Computed values

When MgZnSe₂ [R3m] (at 1.5 GPa) is calculated with PET-OMAD-S (machine-learned potential), the V/N is 23.6 Å³/atom.
When GaSc3N4 [P-43m] is calculated with PW91, the calculated VBM–CBM gap is 1.94 eV.
We ran PBEsol on ZrW₃Si₄ [Pmm2] (shear strain of +1.5% between the [001] and [010] directions) and found that its electronic DOS in a window of about ±0.2 eV centered on the Fermi energy is 0.422 states/eV per atom, its strain-induced change in total energy is 1.498 meV/atom and its tangential stress is 2.087 GPa.
We ran r2SCAN+rVV10 on cubic barium titanate and found that its bulk elastic modulus is 186 GPa. When it is measured, the bulk modulus is 200 GPa (cubic perovskite).
When rock-salt europium sulfide [Fm3̄m] (-1.6% strain applied along the [111] axis) is calculated with PET-OMat-S (machine-learned potential), the V/N is 25.1 Å³/atom. Measurements on unstrained EuS (Fm-3m) find a volume of 26.58 Å³/atom (diffraction).
We ran PBEsol on CoCu3 [Pmmm] (+1% biaxial strain in the (001) plane) and found that its electronic DOS in a window of about ±0.2 eV centered on the Fermi energy is 0.875 states/eV per atom, its average v_F is 2.988 10⁵ m/s, its spin polarisation of the electronic states near the Fermi level is -63.47 %, its maximum site-projected spin moment is 1.470 Bohr magnetons, its strain-induced change in total energy is 2.168 meV/atom and its mean in-plane normal stress in the tension-positive convention is 3.261 GPa.
We ran PBEsol on Hf₂SnGeO₈ [Immm] (+2.4% strain applied along the [100] axis) and found that its total (electronic + ionic) dielectric constant is 19.6.
We ran PBE on sodium disulfide (NaS) [Pm3̄m] and found that its V/N is 19.7 Å³/atom. Measurements on NaS (R-3m) find a volume of 26.23 Å³/atom (diffraction).